Calculated properties

Crystal; Space group; System; Functional; Remark; Result; experimental value
Ti2CoMg; F-43m; on the lattice of Mn2CoMg; DFT-LDA; -; magnetization M 0.0 Bohr magnetons per atom; -
2H-WTe2; -; +0.75% uniaxial strain along [11-20]; MN12-SX; doubtful; absorption edge at α = 10 μm⁻¹ 1.649 eV; -
Ti2NbMoSe8; Cm; +1% biaxial strain in the (100) plane; PBEsol+DMFT; -; "largest long-lived d-shell local moment in the paramagnetic state 0.450 μ_B; largest instantaneous d-shell moment m_inst 1.845 μ_B; effective mass enhancement 1.252"; -
Li3YAs2; P-3m1; -; r2SCAN+SOC; -; cell volume per atom 17 Å^3/atom; -
Hf3RhCo4Ir4; P2/m; -; r²SCAN; -; magnetization M 0.6 Bohr magnetons per atom; -
Ag2ZnSiSe2Te2; C2; -; r²SCAN; -; cell volume per atom 27 Å^3/atom; -
Fe4Ni2GaSn; P-4m2; -; SevenNet-l3i5 (machine-learned potential); doubtful: it relaxed to a cell whose proportions differ from the given one's by over 8%; enthalpy of formation -0.1 eV atom⁻¹; -
VTe; Cmcm; -1.2% uniaxial strain along [100]; GGA-PBEsol; doubtful; min. V–1NN distance 2.752 Å; -
MgPdAu6; I4/mmm; -0.8% biaxial strain in the (001) plane; BLYP; -; density of states within about 0.2 eV of the Fermi energy 0.290 states/eV per atom; -
NbO2; Fm-3m; -; r²SCAN; doubtful: a missing or small moment may come from starting with too little spin, or none; bulk modulus 286 GPa; NbO2 (tetragonal, I41/a): bulk modulus = 234.55 GPa (298 K, isothermal, Hill average from single-crystal constants, ultrasonic pulse)
K5AgO2Te; P4/mmm; -; AM05; -; harmonic average of the effective mass of holes over crystal directions 1.919 m0; -
PbNb6Se16; Amm2; -; GGA-PBEsol; -; density of states within about 0.4 eV of the Fermi energy 0.477 states/eV per atom; -
FePd4Ni4; I4/mmm; -1.5% biaxial strain in the (110) plane; r²SCAN; -; ε_⊥ (normal to the (110) plane) 1.834 %; -
MgZn6Se5Te2; R3m; +1.6% biaxial strain in the (0001) plane, other dimensions held; HSE; -; computed E_gap 1.3 eV; -
Ta3Co7RuAl; P3m1; -; r²SCAN; -; "density of states within about 0.4 eV of the Fermi energy 1.063 states/eV per atom; spin polarization ratio near the Fermi energy -22.72 %; largest single-site spin moment (m_max) 1.738 μ_B"; -
MgMnRu4Ga2; P4/mmm; -; GGA-PBEsol; -; enthalpy of formation -0.2 eV atom⁻¹; -
CuYS2; P-4m2; -; r²SCAN; -; "ρ 3.883 g/cc; average nearest-neighbor distance 2.426 Å; unit-cell parameter a 4.205 Å; cell length c 5.238 Å; mean Y-site bond distance (CN = 4) 2.599 Å"; -
MnPt9Au2; P4/mmm; +1.5% biaxial strain in the (100) plane; PBEsol+DMFT; -; "largest long-lived d-shell local moment in the paramagnetic state 4.027 μ_B; largest instantaneous d-shell moment m_inst 4.127 μ_B"; -
AsF4; P1; -; r2SCAN+D3(BJ); -; computed minimum vertical band gap 5.757 eV; -
Au5In2Sn2; P-3m1; at 0.5 GPa; GGA-PBEsol; -; "unit-cell parameter a 4.317 Å; cell length c 11.82 Å; ρ 12.64 g/cc; average nearest-neighbor distance 2.807 Å"; -
CF5NS2; P-1; +2% biaxial strain in the (100) plane; r2SCAN0; -; computed minimum vertical band gap 5.783 eV; -
D022 VPt3; -; -2% uniaxial strain along [001]; GGA-PBEsol; -; cell volume per atom 14 Å^3/atom; unstrained VPt3 (I4/mmm): volume = 14.58 Å³/atom (diffraction)
IrCu2Al3; P-3m1; -; r²SCAN; -; "ρ 8.429 g/cc; average nearest-neighbor distance 2.562 Å; unit-cell parameter a 4.200 Å; cell length c 5.162 Å; mean Ir-site bond distance (CN = 8) 2.580 Å"; -
V3Ta5; P4/mmm; +2% biaxial strain in the (001) plane, other dimensions held; r²SCAN; -; "density of states within about 0.2 eV of the Fermi energy 1.637 states/eV per atom; mean in-plane normal stress in the tension-positive convention 7.921 GPa"; -
Sr2UMgO6; Fm-3m; -; r²SCAN; -; computed E_gap 2.4 eV; -
SrCaNi4F12; C2/m; +1% biaxial strain in the (001) plane; GGA-PBEsol; -; "largest single-site spin moment (m_max) 1.693 μ_B; E_strained − E_unstrained 0.560 meV per atom; mean in-plane normal stress in the tension-positive convention 0.969 GPa"; -
AsNO; I212121; on the lattice of PNO; r²SCAN; -; "polycrystalline transverse sound velocity 2.369 km s⁻¹; Debye temperature from elastic constants 342.8 K"; -
C15H10O2; P-1; at 2 GPa; r2SCAN+D3(BJ); -; lowest Γ-point phonon frequency excluding acoustic modes (imaginary reported as negative) 43.01 cm⁻¹; -
Co3Pt2PdNi2; Pmmm; +1.2% uniaxial strain along [001]; r²SCAN; -; magnetization M 1.1 Bohr magnetons per atom; -
NbW4CrN6; P-6m2; spins alternating (0001) planes; r²SCAN; -; "ρ 13.04 g/cc; average nearest-neighbor distance 2.161 Å"; -
Bi4Sb2Se9; Cm; -; rev-vdW-DF2; -; cell volume per atom 28 Å^3/atom; -
Zr2WTi2C5; R3m; +2% uniaxial strain along [0001]; r²SCAN; -; "unit-cell parameter a 3.162 Å; cell length c 39.67 Å; ρ 7.572 g/cc; average nearest-neighbor distance 2.235 Å; min. W–1NN distance 2.202 Å; longest W–neighbour distance in the first coordination sphere 2.208 Å"; -